DFT results

We ran DFT (r2SCAN) on a sheet of MgBr2 and found that its hole mass (harmonic mean over directions) is 1.373 m_e.
Experimentally, Au (Fm-3m) has a C44 of 42.4 GPa (cubic, single crystal, 298 K, adiabatic). We ran DFT (PBEsol) on Au (gold) and found that its elastic constant C44 is 35.32 GPa.
When CuSnO₂ (P4mm, tetragonal) is calculated with DFT (LDA) (remark: doubtful), the density of states within about 0.2 eV of the Fermi level is 0.386 states/eV per atom.
In experiments on Pd (Fm-3m), the volume is 14.71 Å³/atom (diffraction). When Pd (palladium) is calculated with DFT (PBE), the volume is 15 Å³/atom.
When a 2D sheet of MoSSe is calculated with DFT (PBE) (remark: doubtful), the ionization energy is 6.0 eV.
As measured, ZrTe5 (Cmcm) has a Young's modulus of 110 GPa (orthorhombic, single crystal, 298 K, approximate value, flexural, vibrating reed). We ran PBE+D3(BJ) on ZrTe5 (Cmcm) and found that its shear modulus (Hill average) is 11.83 GPa, its Young's modulus (Hill average) is 30.92 GPa and its Poisson's ratio (Hill average) is 0.307.
We ran DFT (r2SCAN) on BaCaSn₂O₆ (P4/mmm, tetragonal) (remark: doubtful: it includes the strain energy of another functional's geometry) and found that its formation energy is -2.4 eV/atom.
We ran PET-MAD-S 1.6 (machine-learned potential) on Sc₇InN₈ (C2/m, monoclinic) (under biaxial strain of -0.5% in the (010) plane) and found that its volume is 11 Å³/atom.
Experiment gives Si3N4 (P31c) an optical gap of 5.6 eV (powder, diffuse reflectance edge). We ran DFT (PBEsol) on α-silicon nitride and found that its theoretical smallest direct gap is 4.605 eV.
When InGaN₂ (P3m1, trigonal) (under biaxial strain of -2% in the (0001) plane) is calculated with GFN1-xTB (tight binding) (remark: without LO-TO splitting), the highest zone-center phonon frequency is 476 cm-1.
When AgCuNiSn (F-43m) is calculated with AM05, the theoretical band gap is 0.0 eV.
Experiment gives unstrained HfSiSe (P4/nmm) a volume of 18.27 Å³/atom (diffraction). When HfSiSe (P4/nmm) (+2% biaxial strain in the (001) plane) is calculated with DFT (PBEsol), the volume is 18 Å³/atom.